| Crystal | Symmetry | System | Functional | Result | expt. |
|---|---|---|---|---|---|
| KH | Fm-3m | - | PBEsol | polycrystalline shear modulus in the Voigt-Reuss-Hill approximation 11.13 GPa; modulus of elasticity (Hill average) 26.67 GPa; elastic tensor component C11 31.88 GPa; elastic tensor component C12 6.12 GPa; elastic tensor component C44 10.10 GPa | - |
| magnesia | P42/mnm | on the lattice of ZnO | PBEsol | polycrystalline shear modulus in the Voigt-Reuss-Hill approximation 35.82 GPa; modulus of elasticity (Hill average) 97.47 GPa; elastic tensor component C11 128.7 GPa; elastic tensor component C12 102.9 GPa; elastic tensor component C13 99.45 GPa | unstrained MgO (periclase (rocksalt), Fm-3m): shear modulus = 130.2 GPa (298 K, adiabatic); unstrained MgO (rock-salt, Fm-3m): Young's modulus = 300 GPa |
| Ir2NiPtSi4 | Pm | - | PET-OMat-S (machine-learned potential) | polycrystalline shear modulus in the Voigt-Reuss-Hill approximation 88.29 GPa; modulus of elasticity (Hill average) 229.8 GPa; VRH Poisson's ratio 0.301; speed of sound (longitudinal, polycrystalline) 5.317 km/s; isotropic aggregate V_S 2.837 km/s; Debye characteristic temperature from elastic data 389.6 K | - |
| Ti3W2Al11 | P4mm | - | PET-MAD-S 1.6 (machine-learned potential) | polycrystalline shear modulus in the Voigt-Reuss-Hill approximation 57.40 GPa; modulus of elasticity (Hill average) 148.1 GPa; elastic tensor component C11 154.1 GPa; elastic tensor component C12 129.6 GPa; elastic tensor component C13 68.67 GPa; elastic tensor component C33 217.5 GPa | - |
| ordered Mg0.5Zn0.5O | R-3m | - | PET-MAD-S 1.6 (machine-learned potential) | polycrystalline shear modulus in the Voigt-Reuss-Hill approximation 90.80 GPa; modulus of elasticity (Hill average) 231.2 GPa; structural energy difference relative to the Cm form -3.95 meV per atom | - |
| antiperovskite BiCa3N | Pm-3m | on the lattice of Ca3AuN | PBEsol | polycrystalline shear modulus in the Voigt-Reuss-Hill approximation 57.23 GPa; modulus of elasticity (Hill average) 135.7 GPa; elastic tensor component C11 151.1 GPa; elastic tensor component C12 32.36 GPa; elastic tensor component C44 55.84 GPa | - |
| Pd2PtSi4Ti | Pm | - | PET-OMAD-S (machine-learned potential) | polycrystalline shear modulus in the Voigt-Reuss-Hill approximation 55.47 GPa; modulus of elasticity (Hill average) 148.9 GPa | - |
| Co6Al2C | P4/mmm | - | MACE-MPA-0 (machine-learned potential) | polycrystalline shear modulus in the Voigt-Reuss-Hill approximation 87.94 GPa; modulus of elasticity (Hill average) 230.3 GPa; elastic tensor component C11 343.0 GPa; elastic tensor component C12 102.8 GPa; elastic tensor component C13 167.3 GPa; elastic tensor component C33 254.0 GPa | - |
| HfMo5N6 | C2/m | - | PET-OMAD-S (machine-learned potential) | polycrystalline shear modulus in the Voigt-Reuss-Hill approximation 187.6 GPa; modulus of elasticity (Hill average) 471.5 GPa; VRH Poisson's ratio 0.257; speed of sound (longitudinal, polycrystalline) 7.508 km/s; isotropic aggregate V_S 4.295 km/s; Debye characteristic temperature from elastic data 657.2 K | - |
| MnCoPdNi | Pmmm | - | MACE-MPA-0 (machine-learned potential) | polycrystalline shear modulus in the Voigt-Reuss-Hill approximation 80.70 GPa; modulus of elasticity (Hill average) 207.1 GPa; VRH Poisson's ratio 0.283; speed of sound (longitudinal, polycrystalline) 5.442 km/s; isotropic aggregate V_S 2.992 km/s; Debye characteristic temperature from elastic data 423.9 K | - |
| In5AlP4As2 | Cm | - | PET-MAD-S 1.6 (machine-learned potential) | polycrystalline shear modulus in the Voigt-Reuss-Hill approximation 30.11 GPa; modulus of elasticity (Hill average) 78.00 GPa | - |
| Au2IS3 | R-3m | - | SevenNet-l3i5 (machine-learned potential) | polycrystalline shear modulus in the Voigt-Reuss-Hill approximation 6.75 GPa; modulus of elasticity (Hill average) 19.08 GPa; elastic tensor component C11 44.82 GPa; elastic tensor component C12 27.38 GPa; elastic tensor component C13 34.04 GPa; elastic tensor component C33 61.20 GPa | - |
| MoS6Se2W3 | Imm2 | - | PET-MAD-S 1.6+D3(BJ) (machine-learned potential) | polycrystalline shear modulus in the Voigt-Reuss-Hill approximation 30.60 GPa; modulus of elasticity (Hill average) 76.97 GPa; VRH Poisson's ratio 0.258 | - |
| Al2Cu2Ti3 | I4mm | - | EAM (force field) | polycrystalline shear modulus in the Voigt-Reuss-Hill approximation 29.43 GPa; modulus of elasticity (Hill average) 78.08 GPa; elastic tensor component C11 136.7 GPa; elastic tensor component C12 43.49 GPa; elastic tensor component C13 68.05 GPa; elastic tensor component C33 72.36 GPa | - |
| AlGaIn3Sb5 | Cm | - | MACE-MPA-0 (machine-learned potential) | polycrystalline shear modulus in the Voigt-Reuss-Hill approximation 20.23 GPa; modulus of elasticity (Hill average) 52.68 GPa | - |
| villiaumite (sodium fluoride) | - | - | PET-OMAD-S (machine-learned potential) | polycrystalline shear modulus in the Voigt-Reuss-Hill approximation 31.29 GPa; modulus of elasticity (Hill average) 76.53 GPa; elastic tensor component C11 97.92 GPa; elastic tensor component C12 20.10 GPa; elastic tensor component C44 27.04 GPa; VRH Poisson's ratio 0.223 | shear modulus = 31.4 GPa, Young's modulus = 79.01 GPa (single crystal), C11 = 108.5 GPa (4.2 K), C12 = 22.9 GPa (4.2 K), C44 = 28.1 GPa (295 K), Poisson's ratio = 0.24 (cubic, 293 K, polycrystal average from single-crystal data) |
| AlNb3 | Fm-3m | - | PET-MAD-S 1.6 (machine-learned potential) | polycrystalline shear modulus in the Voigt-Reuss-Hill approximation 23.22 GPa; modulus of elasticity (Hill average) 66.05 GPa; elastic tensor component C11 152.1 GPa; elastic tensor component C12 136.0 GPa; elastic tensor component C44 45.60 GPa; VRH Poisson's ratio 0.422 | - |
| Pt4ScZr | F-43m | - | PET-OMat-S (machine-learned potential) | polycrystalline shear modulus in the Voigt-Reuss-Hill approximation 89.91 GPa; modulus of elasticity (Hill average) 233.3 GPa; elastic tensor component C11 276.6 GPa; elastic tensor component C12 149.8 GPa; elastic tensor component C44 113.7 GPa | - |
| AsGa6P5 | Cm | - | MACE-MPA-0 (machine-learned potential) | polycrystalline shear modulus in the Voigt-Reuss-Hill approximation 35.04 GPa; modulus of elasticity (Hill average) 90.89 GPa | - |
| CuIr | P4/mmm | - | PET-OMat-S (machine-learned potential) | polycrystalline shear modulus in the Voigt-Reuss-Hill approximation 65.90 GPa; modulus of elasticity (Hill average) 179.5 GPa; elastic tensor component C11 319.2 GPa; elastic tensor component C12 188.3 GPa; elastic tensor component C13 187.3 GPa; elastic tensor component C33 228.2 GPa | - |
| Hf8Al2C3N3 | P-3m1 | - | MACE-MPA-0 (machine-learned potential) | polycrystalline shear modulus in the Voigt-Reuss-Hill approximation 119.2 GPa; modulus of elasticity (Hill average) 295.3 GPa; elastic tensor component C11 361.1 GPa; elastic tensor component C12 107.5 GPa; elastic tensor component C13 115.5 GPa; elastic tensor component C33 303.0 GPa | - |
| BGaNP | P3m1 | - | PBEsol | polycrystalline shear modulus in the Voigt-Reuss-Hill approximation 120.0 GPa; modulus of elasticity (Hill average) 290.4 GPa; elastic tensor component C11 353.6 GPa; elastic tensor component C12 79.33 GPa; elastic tensor component C13 49.57 GPa | - |
| BiNa6Sb | P-6m2 | - | PET-MAD-S 1.6 (machine-learned potential) | polycrystalline shear modulus in the Voigt-Reuss-Hill approximation 10.48 GPa; modulus of elasticity (Hill average) 26.72 GPa; elastic tensor component C11 42.58 GPa; elastic tensor component C12 15.75 GPa; elastic tensor component C13 5.43 GPa; elastic tensor component C33 41.17 GPa | - |
| In5BN6 | P31m | - | PBEsol | polycrystalline shear modulus in the Voigt-Reuss-Hill approximation 69.24 GPa; modulus of elasticity (Hill average) 181.2 GPa; elastic tensor component C11 250.5 GPa; elastic tensor component C12 115.6 GPa; elastic tensor component C13 101.4 GPa; elastic tensor component C33 280.5 GPa | - |